DFT results

## Pt3ScCa2Si4 in P-4m2, #115
r²SCAN results
theoretical E_gap: 0.00 eV

## Ti12AgIn3 in P4/mmm
r²SCAN results
theoretical E_gap: 0.00 eV

## phosphorus(III) bromide in Pnma, #62
HSE06 results
theoretical E_gap: 4.00 eV

## Pd2LiNaF6 in R3, #146
r²SCAN results
theoretical E_gap: 2.03 eV

## Li3Ni2PdO6 in C2/m
HSE06 results
theoretical E_gap: 0.12 eV

## OsGd4Cl4 in C2/c, #15
HSE06 results
theoretical E_gap: 1.11 eV

## lanthanum orthotantalate in Pbca, #61
HSE06 results
theoretical E_gap: 4.20 eV

## AlNiAs in F-43m, #216
HSE06 results
theoretical E_gap: 0.00 eV

## Ca2TlLiCl6 in R3, #146
HSE06 results
theoretical E_gap: 5.19 eV

## C3H18N9O8Ta in Pc, #7
r2SCAN+rVV10 results
theoretical E_gap: 4.02 eV

## PdLa2I2 in R-3m, #166
HSE06 results
theoretical E_gap: 0.00 eV

## Sr2InTaO6 in P21/c
GW (G₀W₀@r2SCAN) results
theoretical E_gap: 6.46 eV
experiment: band gap = 3.84 eV (powder, diffuse reflectance)

## Pd5Ba2P4 in Fmmm, #69
r²SCAN results
theoretical E_gap: 0.00 eV

## PbH2F4 in Fddd, #70
r²SCAN results
theoretical E_gap: 5.81 eV

## Rh3V2Si in Cmmm, #65
r²SCAN results
theoretical E_gap: 0.00 eV

## CdCa5Se6 in C2/m, #12
HSE06 results
theoretical E_gap: 2.98 eV

## InGeAsS in P3m1, #156
HSE06 results
theoretical E_gap: 1.14 eV

## cubic caesium potassium antimonide
HSE06 results
theoretical E_gap: 1.77 eV
experiment: band gap = 1.0 eV (cubic, p-type photocathode)

## PdBi2F8 in C2/m, #12
HSE06 results
theoretical E_gap: 3.74 eV

## Tl2CaMnCl6 in R-3
r2SCAN+U+rVV10 results
theoretical E_gap: 4.42 eV

## sodium trifluoromanganate in R3c, #161
HSE06 results
theoretical E_gap: 5.09 eV

## InPSe3S in P1, #1
HSE06 results
theoretical E_gap: 2.55 eV

## NaCr2CmO8 in I-4m2, #119
HSE06 results
theoretical E_gap: 3.43 eV

## Cs6HI3Cl2 in C2/m, #12
HSE06 results
theoretical E_gap: 4.31 eV

## RhMnGeO6 in P42nm, #102
HSE06 results
theoretical E_gap: 1.46 eV

## Pd3MgLi2O8 in R-3m, #166
HSE06 results
theoretical E_gap: 2.91 eV

## Cr4ZnCu3O12 in Im-3, #204
r2SCAN+U results
theoretical E_gap: 0.00 eV

## UCeO5 in C2/c, #15
HSE06 results
theoretical E_gap: 3.17 eV

## PtCo3N in Pm-3m, #221
r²SCAN results
theoretical E_gap: 0.00 eV

## C7H4OBr2 in P21/m
HSE06 results
theoretical E_gap: 2.52 eV

## Ga2NiLu in Cmcm, #63
r²SCAN results
theoretical E_gap: 0.00 eV

## indium(II) telluride in R-3m, #166
HSE06 results
theoretical E_gap: 0.96 eV
experiment: InTe (I4/mcm): band gap = 0.22 eV (polycrystal, optical absorption)